DFT results

Within r2SCAN+rVV10, La$_4$PtNiPd$_2$ [Pmm2] is found to have a volume of 24.4 Å³ per atom. Within PBEsol, In2Al2NAs3 [Amm2] is found to have a volume of 21.6 Å³ per atom. Within PBEsol, Ti$_4$NiGe$_3$ [I4/mcm] is found to have a volume of 14.7 Å³ per atom. La$_4$Y$_4$Bi$_3$Sb [I4mm] was studied in r2SCAN+D3(BJ)+SOC, where its volume equals 31.8 Å³ per atom. Within HSE06, YCuSTe [P2$_1$/c] is found to have a volume of 21.6 Å³ per atom. Within r²SCAN, BaRuIrGe$_2$ [I$\bar{4}$m2] is found to have a volume of 21.0 Å³ per atom. Within rev-vdW-DF2, Bi4SeS2 [C2/m] is found to have a volume of 29.1 Å³ per atom. Within PET-OMat-S (machine-learned potential), BaPdRhCd [Pmn21] is found to have a volume of 26.5 Å³ per atom. niobium-germanium [Cmcm] was studied in r²SCAN, where its volume equals 17.1 Å³ per atom. As measured, Nb3Ge (Pm-3n) has a volume of 17.25 Å³/atom (diffraction). Within r²SCAN, Hg5SeTe4 [I-4] is found to have a volume of 34.3 Å³ per atom. CrGeO4 [I41md] was studied in HSE06, where its volume equals 9.3 Å³ per atom. Pd2AgCu3 [P4/mmm] was studied in PET-OMat-S (machine-learned potential), where its volume equals 14.0 Å³ per atom. BaCaAuO$_2$Cl [P2/m] was studied in AM05, where its volume equals 22.2 Å³ per atom. Within MS-B86bl, Mg$_2$NF [I4$_1$/amd] is found to have a volume of 11.3 Å³ per atom. In the lab, Mg2NF (I41/amd) shows a volume of 11.00 Å³/atom (diffraction). Within vdW-DF2, Al7P4As3 [R3] is found to have a volume of 22.9 Å³ per atom. CrMo$_2$CN$_2$ [P$\bar{6}$m2] was studied in PET-OMat-S (machine-learned potential), where its volume equals 9.7 Å³ per atom.